DFT results

Q: What does DFT-PBE give for RbCuMnS2 (I-4m2, no. 119)?
A: The maximum local spin moment is 4.119 μB.

Task: estimate the DFT-PBEsol result for LaLuAl2O6 (P4/mmm, no. 123) (under 2.5 GPa).
Answer: volume 10.1 A^3/atom

Q: What does DFT-PBEsol give for WMoO6 (Pmm2, no. 25) ((001) in-plane biaxial strain of -3%)?
A: The mean in-plane normal stress in the tension-positive convention is -12.32 GPa.

Q: What does PBE+D3(BJ) give for WTiMo2Te8 (Pm) (+4.5% biaxial strain in the (010) plane)?
A: The maximum distance from Ti to its first-shell neighbors is 2.999 Å and the strain component in the direction normal to (010) is -3.108 %.

Task: estimate the PET-MAD-S 1.6 (machine-learned potential) result for ZnSn5Se6 (Cmm2, no. 35) (remark: without LO-TO splitting).
Answer: highest phonon wavenumber at q = 0 (without LO–TO splitting) 187 cm^-1

Q: What does AM05 give for Pt2TlS3 (P-3m1, no. 164)?
A: The volume is 21.7 A^3/atom.

Task: estimate the MACE-MPA-0+D3(BJ) (machine-learned potential) result for Ba2YNbO6 (P4/mmm, no. 123).
Answer: volume 15.5 A^3/atom
Experimentally, Ba2YNbO6 (Fm-3m) has a volume of 14.99 Å³/atom (diffraction).

Task: estimate the PET-OMat-S (machine-learned potential) result for CoIr2RuSi4 (Pm) (at 12 GPa).
Answer: volume 12.8 A^3/atom

Task: estimate the DFT-r2SCAN result for delta-TiH2 (Fm-3m) (at 6 GPa).
Answer: average DOS within approximately ±0.2 eV of the Fermi level 0.528 states/eV per atom and mean magnitude of the group velocity on the Fermi surface 2.042 10⁵ m/s

Task: estimate the DFT-PBE result for PbSn4SeTe4 (I4mm).
Answer: formation energy from the elements -0.32 eV/atom

Q: What does rev-vdW-DF2 give for SnZn2SeTe2 (P3m1, no. 156)?
A: The volume is 24.6 A^3/atom.

Q: What does DFT-PBE give for Ca4ZnO5 (I4/mmm) (+1.6% uniaxial strain along [001], other dimensions held)?
A: The electron effective mass m* is 0.45 m0.

Q: What does DFT (LDA) give for Nb (Fm-3m, no. 225)?
A: The volume is 17.8 A^3/atom.
When Nb (Im-3m) is measured, the volume is 18.07 Å³/atom (diffraction).

Q: What does DFT-PBEsol give for HfMoN2 (P-6m2, no. 187) ((11-20) in-plane biaxial strain of +0.5%)?
A: The strain component in the direction normal to (11-20) is -0.441 %.

Task: estimate the DFT-PBE result for Bi2Se (P-3m1, no. 164) ((10-10) in-plane biaxial strain of +2%).
Answer: mean in-plane normal stress in the tension-positive convention 0.982 GPa

Q: What does revTPSS give for KSn4P3O12 (R3c, no. 161) ((0001) in-plane biaxial strain of +1.2%)?
A: The calculated electronic band gap is 4.01 eV.

Q: What does DFT-PBEsol give for CsSnBrI2 perovskite (P4/mmm, no. 123) ((001) in-plane biaxial strain of +0.75%)?
A: The elastic strain energy is 0.704 meV/atom and the mean in-plane normal stress in the tension-positive convention is 0.354 GPa.

Q: What does DFT-r2SCAN give for Cs2PdI6 (I4/mmm, no. 139) ((001) in-plane biaxial strain of +1%)?
A: The electron effective mass m* is 0.15 m0.

Q: What does DFT-PBE give for LaEuAl8 (Cmmm, no. 65)?
A: The calculated density is 3.960 g/cm3, the mean nearest-neighbour distance is 2.750 Å, the lattice parameter a is 6.173 Å, the unit-cell edge length b is 11.16 Å, the cell parameter along the c axis is 6.171 Å and the La-site bond length averaged over the 16 nearest neighbours is 3.439 Å.

Task: estimate the HSE06@PBE result for a 2D form of MoTe2 (both in-plane lattice constants changed by +3.6%).
Answer: E_vac − E_VBM 5.11 eV

Q: What does MACE-MPA-0+D3(BJ) (machine-learned potential) give for Mg2ZnS3 (P-3m1, no. 164)?
A: The volume is 16.6 A^3/atom.

Task: estimate the DFT-r2SCAN result for Sc2NbSbO8 (Cm, no. 8) (remark: doubtful).
Answer: electron effective mass m* 1.91 m0

Q: What does EAM (force field) give for Co4AgCu3 (I4/mmm)?
A: The incompressibility is 130 GPa.

Q: What does DFT-PBEsol give for cinnabar (HgS) (P3121, no. 152)?
A: The calculated density is 8.420 g/cm3, the mean nearest-neighbour distance is 2.412 Å and the cell parameter along the c axis is 9.417 Å.
In experiments on it, the density is 8.1 g/cm³ (cinnabar) and c = 9.495 Å (α (cinnabar), X-ray diffraction).